Computed values

- Ta3N5, (001) slab, thickness: approx. 10 Å: PBEsol lattice constant a 3.881 Å, lattice constant b 10.21 Å, mean distance to the nearest neighbour 1.950 Å, height between the outermost atoms 9.036 Å
- O3-RhNaO2 [R-3m], (0001) biaxial strain, ε∥ = -3%: PBEsol lattice constant a 3.028 Å, lattice constant c 15.78 Å [expt.: unstrained RhNaO2 (R-3m): a = 3.097, c = 15.527 Å (diffraction)]